Calculated properties

Cu2ZnSnSSe3 (Cm), +3% biaxial strain in the (001) plane / r²SCAN / volume 22.7 Å³/atom
Bi2InSbS6, sheet / r²SCAN (remark: doubtful) / ionization energy 6.06 eV
O6 Sc2 Sn1 Zn1 (P-6m2, #187) / MACE-MPA-0 (machine-learned potential) (remark: without LO-TO splitting) / highest zone-center phonon frequency 633 cm-1
GaAlSb2 (R3m) / GGA-PBEsol (remark: doubtful: the gap is so narrow that the bands may be inverted) / mean electron effective mass 0.03 m_e
AgAu2N (P4/mmm), -0.5% biaxial strain in the (001) plane / GGA-PBEsol (remark: doubtful) / lattice constant a 4.165 Å / shortest distance from N to its first shell of neighbours 2.083 Å
KBiO2 (R-3m) / GGA-PBE / volume 17.9 Å³/atom; vs measured: KBiO2 (C2/c): volume 18.92 Å³/atom (diffraction)
Re1 S3 Se1 Ti1 (P3m1, #156), with the lattice vectors of WReS3Se / DFT-LDA / calculated band gap 0.00 eV
Ti2SiGeO8 (Immm), +0.5% biaxial strain in the (001) plane / HSE / calculated band gap 2.79 eV
SrNi2Ge2 (I4/mmm), +1% uniaxial strain along [001] / GGA-PBE / lattice constant a 4.189 Å / lattice constant c 10.45 Å / density 6.343 g/cm³ / mean distance to the nearest neighbour 2.567 Å / shortest distance from Sr to its first shell of neighbours 3.311 Å / longest distance from Sr to its first shell of neighbours 3.745 Å; vs measured: unstrained SrNi2Ge2 (I4/mmm): a = 4.181, c = 10.251 Å (powder XRD)
N1 Na2 O6 Sb1 (R32, #155) / PBEsol+U (remark: doubtful) / mean electron effective mass 0.92 m_e
lithium tellurite (Li2TeO3) (Cc, #9), (100) plane strained biaxially by +1% / GGA-PBE / calculated band gap 2.69 eV
Ge3 O8 Sn5 (P4mm, #99), P4mm ordered phase, 50% dissimilar pairs / vdW-DF-cx / mean electron effective mass 0.30 m_e
Co1 Ge3 Pt3 Si1 (Pm, #6), with the lattice vectors of CoNi3SiGe3 / GGA-PBEsol / calculated band gap 0.00 eV
Co3 Ni1 (P2/m, #10) / PET-OMat-S (machine-learned potential) / volume 10.8 Å³/atom
Co1 H3 Pb1 (Cmcm, #63) / rVV10 / formation energy 0.24 eV/atom
L12 MnPt3 / GGA-PBE / density of states within about 0.2 eV of the Fermi level 0.814 states/eV per atom / mean Fermi velocity 4.092 10⁵ m/s / spin polarisation near the Fermi level 22.57 % / shear modulus (Hill average) 91.15 GPa / Young's modulus (Hill average) 239.7 GPa / elastic constant C11 304.0 GPa
tantalum phosphide (TaP) (P-6m2, #187) / GGA-PBE / density of states within about 0.2 eV of the Fermi level 0.150 states/eV per atom / mean Fermi velocity 4.097 10⁵ m/s
Ba2 Hf1 O6 Pb1 (P4/mmm, #123) / SevenNet-0 (machine-learned potential) / bulk modulus 124 GPa
nickel (Ni) / GGA-PBEsol / mean distance to the nearest neighbour 2.448 Å / lattice constant a 3.462 Å / mean distance from the Ni site to its 12 nearest neighbours 2.448 Å; vs measured: a = 3.52 Å (fcc, 298 K)
Hf3Zr2N5 (Immm), -3% uniaxial strain along [010] / GGA-PBEsol / volume 11.3 Å³/atom
LiMnPO4 (P-421m) / LAK (remark: not the ground state; doubtful: it includes the strain energy of another functional's geometry) / energy relative to the I-4 order 37.35 meV/atom
ReSSe (P63mc), on the lattice of WSSe / optB88-vdW / density of states within about 0.2 eV of the Fermi level 1.041 states/eV per atom
Se1 Sn1 Te1 (P3m1, #156), -1.5% uniaxial strain parallel to [1-100] / PBE+D3(BJ) / mean transverse strain 0.565 %
Co1 Ni4 Si10 (Immm, #71), +3% uniaxial strain parallel to [001] / r²SCAN / calculated band gap 0.00 eV
potassium niobate (KNbO3) (Pm-3m, #221), +2% equibiaxial strain in (001), other strain components zero / GGA-PBEsol / energy relative to the unstrained cell 14.05 meV/atom / mean in-plane stress, positive in tension 8.780 GPa
Ge2 S5 Sb1 Y1, freestanding sheet / r²SCAN / formation energy -0.77 eV/atom
WMoO6 (P4/n), -2.25% uniaxial strain along [100], other dimensions held / GGA-PBE / energy relative to the unstrained cell 3.441 meV/atom / uniaxial stress, positive in tension -3.106 GPa
C6 Cr1 Ta5 (C2/m, #12) / PET-OMat-S (machine-learned potential) / volume 10.9 Å³/atom
cubic rubidium lead bromide (Pm-3m, #221) / DFT-LDA / volume 38.0 Å³/atom
titanium dioxide (TiO2) (P3221, #154), (0001) plane strained biaxially by -0.8% / GGA-PBE / lattice constant a 5.710 Å / lattice constant c 6.390 Å / density 2.205 g/cm³ / mean distance to the nearest neighbour 1.820 Å / shortest distance from Ti to its first shell of neighbours 1.820 Å / longest distance from Ti to its first shell of neighbours 1.820 Å; vs measured: unstrained TiO2 (rutile, P42/mnm): density 4.26 g/cm³ (white pigment)
CsCl-type cobalt aluminide / DFT-LDA / elastic constant C44 161.7 GPa / Poisson's ratio (Hill average) 0.247 / longitudinal speed of sound in a polycrystal 7.557 km/s / transverse speed of sound in a polycrystal 4.381 km/s / elastic Debye temperature 654.1 K; vs measured: Debye temperature 630 K (calorimetric, adiabatic low-temperature calorimetry)
zinc-blende cadmium sulfide / DFT-LDA / calculated band gap 0.83 eV; vs measured: band gap 2.4 eV (sphalerite)